crystal	symmetry	case	method	remark	formation energy [eV/atom]	measured
Ge2Si4W3	No. 12	-	DFT (LDA)	-	-0.28	-
Ga2InO6Sc	No. 1	-	DFT-PBEsol	-	-2.17	-
PdSSe	No. 29	-	DFT (LDA)	doubtful: it includes the strain energy of another functional's geometry	-0.34	-
Ni2P	No. 189	-	DFT-r2SCAN	doubtful: it includes the strain energy of another functional's geometry	-0.50	formation enthalpy -44.17 kcal/mol (298 K)
MoS8Ta3	No. 8	-	PET-OMAD-S (machine-learned potential)	doubtful: it includes the strain energy of another functional's geometry	-1.09	-
Al3InP3As	Amm2	-	DFT-PBEsol	-	-0.43	-
Cs4I12PbSn3	No. 87	-	PET-MAD-S 1.6 (machine-learned potential)	-	-1.24	-
MoSeTe	No. 186	-	DFT (LDA)	doubtful: it includes the strain energy of another functional's geometry	-0.45	-
Ge5S4Se4Sn3	No. 6	sheet, thickness 1 layer	rev-vdW-DF2	-	-0.32	-
MoO6W	No. 6	sheet, thickness 1 layer	vdW-DF-C09	-	-2.12	-
NiPdPt2Si4	No. 6	-	SCAN	doubtful: it includes the strain energy of another functional's geometry	-0.69	-
HgZn4Se3Te2	R3m	-	DFT-r2SCAN	-	-0.60	-
HfZrCl8	P2	-	PBE+D3(BJ)	-	-1.94	-
Bi3SbTe6	No. 6	-	PBE+D3	-	-0.23	-
Sn3GeSe8	P2/m	sheet, 1 layer	r2SCAN+D3(BJ)	-	-0.29	-
Al2As2Ga4P3Sb	No. 8	-	SCAN	doubtful: it includes the strain energy of another functional's geometry	-0.42	-
AsCu6PS8	No. 6	-	PET-OMat-S (machine-learned potential)	-	-0.24	-
NbSTe	No. 160	sheet, thickness 1 layer	PBE+D3(BJ)	-	-0.62	-
GePb	No. 216	-	DFT-PBE	-	0.23	-
Ge2Hf3O16Si2Sn	No. 5	-	DFT-PBEsol	-	-2.74	-
Al2Ga2MgO8Zn	No. 44	-	DFT-PBEsol	-	-2.45	-
ClNa	-	-	DFT-r2SCAN	doubtful: it includes the strain energy of another functional's geometry	-2.09	formation enthalpy -411.2 kJ/mol (298 K, Kubaschewski thermochemical tables)
AsGa3Sb2	No. 44	-	PET-MAD-S 1.6 (machine-learned potential)	-	-0.29	-
BiSbSe2Te	No. 12	sheet, thickness 1 layer	MACE-MPA-0+D3(BJ) (machine-learned potential)	-	-0.22	-
GeSb2SeTe3	No. 160	-	rev-vdW-DF2	-	-0.15	-
GeSi3TiV	No. 5	-	PET-MAD-S 1.6 (machine-learned potential)	-	-0.40	-
Bi2O2Se	No. 139	-	revPBE	doubtful: it includes the strain energy of another functional's geometry	-0.82	formation enthalpy -438 kJ/mol (give or take 0.035, at 298 K, from decomposition pressures)
BCo2	No. 140	-	DFT-PBE	doubtful: it includes the strain energy of another functional's geometry	-0.24	-
Cd2GeLi4O8Si	No. 6	-	DFT-PBE	doubtful: it includes the strain energy of another functional's geometry	-1.94	-
YCo3Ni2	Cmmm	-	DFT-r2SCAN	doubtful: it includes the strain energy of another functional's geometry	-0.15	-
pseudobrookite-type MgO5Ti2	-	-	AM05	doubtful: it includes the strain energy of another functional's geometry	-2.99	formation enthalpy -2509.3 kJ/mol (298 K, solution calorimetry)
Y2TaNbO8	C222	-	MACE-MPA-0+D3(BJ) (machine-learned potential)	-	-3.28	-